{"formula": "1T-PtSe₂", "sg": "P-3m1", "case": "Ag dopant on a Pt site, substitution level 1/9", "xc": "r2SCAN+D3(BJ)", "cell parameter a [Å]": 3.757, "cell parameter along the c axis [Å]": 5.073, "average distance from the impurity site to the 6 nearest atoms [Å]": 2.649, "relative change in mean atomic volume [%]": -1.695}
{"formula": "SrBi₂O₄", "sg": "C2/m", "case": "Lu dopant on a Bi site (site 1 of 2), substitution level 1/8", "xc": "r2SCAN+rVV10", "cell parameter a [Å]": 19.01, "cell length b [Å]": 4.315, "cell parameter along the c axis [Å]": 6.164, "average distance from the impurity site to the 4 nearest atoms [Å]": 2.122, "relative change in mean atomic volume [%]": 1.227}
{"formula": "La₂PtAl₆Si₄", "sg": "R-3m", "case": "Sn dopant on a Si site (site 1 of 2), substitution level 1/16", "xc": "r2SCAN meta-GGA", "cell parameter a [Å]": 4.207, "cell parameter along the c axis [Å]": 53.33, "average distance from the impurity site to the 4 nearest atoms [Å]": 2.681, "relative change in mean atomic volume [%]": 1.068}
{"formula": "Ni3Ti-type TiPd₃", "case": "Fe dopant on a Ti site (site 2 of 2), substitution level 1/12", "xc": "r2SCAN meta-GGA", "cell parameter a [Å]": 5.508, "cell parameter along the c axis [Å]": 8.970, "average distance from the impurity site to the 12 nearest atoms [Å]": 2.763, "relative change in mean atomic volume [%]": -0.183}
{"formula": "Rb2CoF6", "sg": "Fm-3m", "xc": "r2SCAN meta-GGA", "cell parameter a [Å]": 8.485, "mass density [g/cm^3]": 3.739, "mean nearest-neighbour distance [Å]": 2.109, "avg. distance from Rb to its 12 NNs [Å]": 3.012, "experimental value": "a = 8.46 Å (diffraction)"}
{"formula": "Y₂PdCuAl₄", "sg": "Amm2", "case": "Ga dopant on an Al site (12-fold site), substitution level 1/16", "xc": "r2SCAN meta-GGA", "cell parameter a [Å]": 6.800, "cell length b [Å]": 4.257, "cell parameter along the c axis [Å]": 10.20, "average distance from the impurity site to the 12 nearest atoms [Å]": 2.974, "relative change in mean atomic volume [%]": -0.296}
{"formula": "stibnite Sb₂S₃", "case": "Se dopant on a S site (3-fold site), substitution level 1/24", "xc": "r2SCAN+D3(BJ)", "cell parameter a [Å]": 11.49, "cell length b [Å]": 3.842, "cell parameter along the c axis [Å]": 11.20, "average distance from the impurity site to the 3 nearest atoms [Å]": 2.738, "relative change in mean atomic volume [%]": 0.558}
{"formula": "Ga2AlB2P5", "sg": "Cm", "xc": "r2SCAN meta-GGA", "cell parameter a [Å]": 12.00, "cell length b [Å]": 3.563, "cell parameter along the c axis [Å]": 8.821}
{"formula": "VCoAs", "sg": "Pnma", "case": "Hf dopant on a vanadium site, substitution level 1/8", "xc": "DFT (PBEsol)", "cell parameter a [Å]": 5.980, "cell length b [Å]": 3.678, "cell parameter along the c axis [Å]": 6.885, "average distance from the impurity site to the 15 nearest atoms [Å]": 2.834, "relative change in mean atomic volume [%]": 2.218}
{"formula": "Ga₄TeSe₃", "sg": "P2₁/m", "xc": "r2SCAN+D3(BJ)", "cell parameter a [Å]": 6.632, "cell length b [Å]": 3.839, "cell parameter along the c axis [Å]": 16.45}
{"formula": "Y₆GeTe₃Se₂", "sg": "C2/m", "case": "I dopant on a Te site (site 1 of 2), substitution level 1/9", "xc": "r2SCAN meta-GGA", "cell parameter a [Å]": 7.288, "cell length b [Å]": 12.59, "cell parameter along the c axis [Å]": 7.487, "average distance from the impurity site to the 6 nearest atoms [Å]": 3.259, "relative change in mean atomic volume [%]": 0.385}
{"formula": "SnGe₃O₈", "sg": "Cmmm", "xc": "r2SCAN meta-GGA", "cell parameter a [Å]": 6.320, "cell length b [Å]": 6.413, "cell parameter along the c axis [Å]": 5.935}
{"formula": "La5Cu2Bi", "sg": "I4/mcm", "xc": "r2SCAN meta-GGA", "cell parameter a [Å]": 8.419, "cell parameter along the c axis [Å]": 13.55}
{"formula": "Hf₄ZnN₂S", "sg": "P-6m2", "case": "C dopant on a N site, substitution level 1/8", "xc": "r2SCAN meta-GGA", "cell parameter a [Å]": 3.276, "cell parameter along the c axis [Å]": 12.87, "average distance from the impurity site to the 6 nearest atoms [Å]": 2.257, "relative change in mean atomic volume [%]": 0.495}
{"formula": "Nb3B2", "sg": "P4/mbm", "case": "Ga substituting for Nb (12-fold site), 1 in 18", "xc": "r2SCAN meta-GGA", "cell parameter a [Å]": 6.186, "cell parameter along the c axis [Å]": 3.290, "average distance from the impurity site to the 12 nearest atoms [Å]": 2.734, "relative change in mean atomic volume [%]": -0.799}
{"formula": "Ag2Te2Se", "sg": "P-1", "case": "S substituting for Te, 1 in 14", "xc": "DFT (PBEsol)", "cell parameter a [Å]": 4.124, "cell length b [Å]": 4.125, "cell parameter along the c axis [Å]": 8.797, "average distance from the impurity site to the 4 nearest atoms [Å]": 2.561, "relative change in mean atomic volume [%]": -1.170}